Computed values

| Compound | Space group | Case | Functional | Calculated direct gap Eg^dir [eV] | experiment |
|---|---|---|---|---|---|
| Mo₃Zn₂O₈ | P6₃mc, hexagonal | at the r2SCAN+U geometry | QSGW | 3.51 | smallest direct gap 1.9 eV (single crystal, photoelectrochemical photocurrent spectrum) |